SOGGA gives germanium at the aluminum position in AlPt3 [Pm-3m, cubic] (1-in-8 replacement) a substitution energy E_sub of 1.4 eV. LDA gives a sheet of Fe2Te [P-3m1] (2 layers) a WF of 4.4 eV. r²SCAN+D3(BJ)-ATM gives NbGa [I41/amd] a calculated energy band gap of 0.0 eV. SevenNet-l3i5 (machine-learned potential) predicts that arsenic at the selenium position in PdCu2GeSe4 [I-42m, tetragonal] (1-in-16 replacement) has a substitution energy E_sub of 0.6 eV. HSE03 gives a (110)-oriented AuSrAs surface [I4_1md, tetragonal] (4.6 Å thick film) a calculated lowest direct bandgap of 0.452 eV. GGA-PBEsol predicts that fluorite-type In2Au has a cell volume per atom of 23 Å^3/atom. When In2Au (Fm-3m) is measured, the volume is 22.91 Å³/atom (diffraction). HSE gives carbon at the nitrogen position (next to 2 Ga and 2 In) in Ga4InN5 [Imm2, orthorhombic] (1-in-15 replacement) a calculated largest spacing between adjacent energy levels near the Fermi level of 1.110 eV, a calculated ε(lowest unoccupied) − ε(highest occupied) of 1.110 eV, a total spin moment ms of the cell of 1 μB and a maximum spin magnetic moment on a single atom of 0.436 μB. Experimentally, In0.20Ga0.80N (alloy, P63mc) has a band gap of 2.4 eV (film, 298 K, n-type, corrected for Fermi energy using interpolated electron mass, resonant Raman scattering). LAK predicts that a neutral Te vacancy (next to 6 Pb) in Pb3SnSe2Te2 [R3m] (32-atom cell, from the pure elements) (remark: doubtful: it includes the strain energy of another functional's geometry) has an E_form of 1.6 eV. HISS gives a sheet of HfTaSe2Te2 [C2/m] (1 layer) (remark: doubtful) a density of states N(E) averaged over approximately EF ± 0.2 eV of 0.358 states/eV per atom. r²SCAN gives antimony at the titanium position in gamma-titanium aluminide [P4/mmm, tetragonal] (1-in-16 replacement) a lattice constant a of 2.818 Å, a lattice parameter c of 4.099 Å, an average distance from the dopant site to its 12 nearest neighbors of 2.875 Å and a relative change in volume per atom of 1.358 %. r²SCAN predicts that a (001) slab of ferberite (iron tungstate) (7.4 Å thick film) has a maximum spin magnetic moment on a single atom of 3.530 μB. PET-OMat-S (machine-learned potential) gives GaZn4Au [P4/mmm, tetragonal] (remark: without LO-TO splitting) a maximum zone-center phonon frequency (no LO-TO splitting) of 203 cm^-1. HLE17 predicts that Zn substituting for Co (next to 8 Co and 4 Pd) in Co5Pd3 [I4/mmm] (1 in 20) has a density of states N(E) averaged over approximately EF ± 0.4 eV of 0.851 states/eV per atom, a spin polarization near the Fermi level of -74.45 %, a total spin moment ms of the cell of 37.3 μB and a maximum spin magnetic moment on a single atom of 1.896 μB. GGA-PBEsol gives HfCu2Se2Te [C2/m, monoclinic] an E_f of -0.6 eV per atom. optPBE-vdW gives a (11-20)-oriented CuSrSb surface [P6_3/mmc, hexagonal] (6.7 Å thick film) an ionization energy of 4.0 eV. r²SCAN predicts that neutral interstitial tin in Sn3CdPb2S6 [P-1, triclinic] (supercell size: 36 atoms, reference: pure elements) (remark: doubtful: it includes the strain energy of another functional's geometry) has an E_form of 3.3 eV. r²SCAN+rVV10 gives Cu2AsSe2S [Cmc2_1, orthorhombic] a density of states N(E) averaged over approximately EF ± 0.4 eV of 0.514 states/eV per atom. GGA-PBEsol gives a (101)-oriented NiGe4 surface [P4/nbm, tetragonal] (5.7 Å thick film) a mean NN distance of 2.354 Å, a geometric slab thickness excluding atomic radii of 4.371 Å and a minimum nearest-neighbour distance of 2.305 Å. r²SCAN predicts that fluorine at the oxygen position (2-fold site) in Rh2HgPdO6 [Cmmm, orthorhombic] (1-in-18 replacement) has a substitution energy E_sub of -1.6 eV. LDA gives the neutral tin vacancy (site 2 of 3) in Sn3HfS4Se4 [P3m1, trigonal] (supercell size: 36 atoms, reference: pure elements) (remark: doubtful: it includes the strain energy of another functional's geometry) an E_form of 3.1 eV. r²SCAN gives a (100)-oriented VAgK2Se4 surface [Fddd, orthorhombic] (4.4 Å thick film) an electron affinity χ of 3.9 eV. r²SCAN gives antimony at the cadmium position (site 1 of 4) in Hg4Cd4S5Te3 [Pm, monoclinic] (1-in-8 replacement) a lattice constant a of 7.651 Å, a unit-cell edge length b of 4.391 Å, a lattice parameter c of 14.29 Å, an average distance from the dopant site to its 4 nearest neighbors of 2.774 Å and a relative change in volume per atom of 1.456 %. GGA-PBEsol predicts that a neutral Cs interstitial in CsLiTeCl6 [P312] (27-atom cell) (remark: doubtful: the moment doesn't fit the electron count, so bands are partly filled on this k-mesh) has a total spin moment ms of the cell of 0.858 μB and a maximum spin magnetic moment on a single atom of 0.107 μB. MS1 gives manganese at the tantalum position in M-yttrium tantalate (1-in-4 replacement) (remark: doubtful: it includes the strain energy of another functional's geometry) a substitution energy E_sub of 5.2 eV. GGA-PBEsol predicts that Ni2Cu2AgCa [Imm2, orthorhombic] has a calculated energy band gap of 0.0 eV. AM05 predicts that the (110) surface of VPt4 [I4/m] (8.7 Å film) has a WF of 4.8 eV. MACE-MPA-0 (machine-learned potential) gives a neutral rhodium-on-gold antisite (5-fold site) in Zn4Au3RhLa2 [P-4m2, tetragonal] (supercell size: 30 atoms, reference: pure elements) (remark: doubtful: it relaxed to a cell whose proportions differ from the given one's by over 8%) an E_form of 0.1 eV. HSE predicts that a (110)-oriented Ga2FeY8 surface [C2/m, monoclinic] (9.5 Å thick film) has a density of states N(E) averaged over approximately EF ± 0.2 eV of 0.850 states/eV per atom. GGA-PBEsol predicts that phosphorus at the sulfur position in Al2SSe2 [I4_1md, tetragonal] (1-in-6 replacement) has a total spin moment ms of the cell of 1 μB and a maximum spin magnetic moment on a single atom of 0.432 μB. r²SCAN gives ruthenium at the cobalt position in B2 FeCo [Pm-3m, cubic] (1-in-16 replacement) a density of states N(E) averaged over approximately EF ± 0.4 eV of 0.454 states/eV per atom, a spin polarization near the Fermi level of -40.34 %, a total spin moment ms of the cell of 75.52 μB and a maximum spin magnetic moment on a single atom of 3.003 μB. GGA-PBEsol gives Na substituting for Mg (site 2 of 2) in Mg3ZnO4 [C2/c] (1 in 12) (remark: doubtful: the moment doesn't fit the electron count, so bands are partly filled on this k-mesh) a total spin moment ms of the cell of 0.708 μB and a maximum spin magnetic moment on a single atom of 0.111 μB. r²SCAN gives the neutral aluminum vacancy (site 2 of 3) in Al3In2N5 [R3m, rhombohedral] (40-atom supercell) (remark: doubtful) a maximum spin magnetic moment on a single atom of 0.554 μB.